Calculated properties

compound; space group; system; functional; remark; highest Γ-point phonon frequency [cm⁻¹]; measured
fluorite calcium fluoride; -; -1% biaxial strain parallel to (111); DFT (LDA); without LO-TO splitting; 346; unstrained CaF2 (fluorite, Fm-3m): highest zone-centre phonon 320 cm⁻¹ (Raman spectroscopy)
HgMgTe₃Zn; P3m1, trigonal; -4.5% biaxial strain parallel to (0001); MACE-MPA-0 (machine-learned potential); without LO-TO splitting; 257; -